We ran r2SCAN on CuPd6Co (Fm-3m) and found that its V/N is 14.2 A^3/atom.
When ZrHfN2 (R-3m) is calculated with r2SCAN, the magnetic moment is 0.00 μB/atom.
When t-HfO2 is calculated with r2SCAN+rVV10, the magnetic moment is 0.00 μB/atom.
When Sn2Zn2As3N (C2) is calculated with r2SCAN+rVV10, the compression modulus is 78 GPa.
When Ag2SiO3 (P212121) is calculated with DD-RSH-CAM with spin-orbit coupling, the calculated VBM–CBM gap is 3.13 eV.
When AlPt5Mn2 (Pbam) is calculated with r2SCAN, the calculated VBM–CBM gap is 0.00 eV.
We ran PBEsol on pyrite-type RhTe2 and found that its V/N is 22.1 A^3/atom. When it is measured, the volume is 22.27 Å³/atom (diffraction).
We ran r2SCAN+rVV10 on AuReTa6 (Pm-3) and found that its V/N is 17.2 A^3/atom.
When ZrBaTe3 (Pnma) (temperature: 300, doping: 20) is calculated with r2SCAN, the Nv*K* for electrons (n = 10²⁰ cm⁻³, T = 300 K) is 2.6, the best-to-worst-axis S²σ ratio at room temperature, at the electron concentration that maximises the best-axis S²σ is 13.2, the Nv*K* for holes (p = 10²⁰ cm⁻³, T = 300 K) is 2.0, the peak σS² along the most favourable axis relative to σS² along the least favourable axis at equal p-type doping (300 K) is 4.1 and the dual-sign Seebeck coefficient at room temperature is 23 uV/K.
When a (001) slab of Cu2Nb3 (I4/mmm) is calculated with r2SCAN, the surface energy is 2.13 J m⁻².
When GaPd2Ca2 (C2/c) is calculated with r2SCAN+rVV10, the magnetic moment is 0.00 μB/atom.
We ran r2SCAN on O_i in Ni2ZrSi2 (I4/mmm) and found that its binding energy Eb of one inserted O atom is 1.05 eV, its ΔV_rel(O_i) is 12.0 Å^3 and its ΔM_tot of the cell on adding one O atom is 0.00 Bohr magnetons.
We ran r2SCAN+rVV10 on a (0001) slab of ilmenite BiNaO3 (R-3) and found that its depth of the conduction band minimum below the vacuum level in semilocal DFT is 4.35 eV and its semilocal ionisation potential IP = E_vac − EV is 6.08 eV.
When Ba2AgP2O8 (C2/m) is calculated with r2SCAN+rVV10, the compression modulus is 66 GPa.
When TiTl2O3 (Pnma) is calculated with r2SCAN, the compression modulus is 26 GPa.
We ran r2SCAN on Ag8V7TcF48 (P-1) (remark: the magnetic order is undecided) and found that its maximum local magnetic moment is 1.19 Bohr magnetons, its μ_0M_s is 0.03 T and its energy gain of the FM state over the most stable alternative spin configuration is 0.0 meV per magnetic atom.